Simulation summary

formula & symmetry & system & theory & volume [Å³ per atom] & lab value \\
\hline
In3GaN4 & Pm & +1.6% uniaxial strain along [010] & PET-OMat-S (machine-learned potential) & 15.0 & - \\
WMo2S4Se2 & Cm & -1.5% uniaxial deformation along [010] & PBE+D3(BJ) & 17.9 & - \\
AuBiSe2 & P3m1 & under 8 GPa pressure & PBEsol & 21.7 & - \\
α-cristobalite SiO2 & - & - & SCAN & 14.4 & volume 14.11 Å³/atom (10 K, diffraction) \\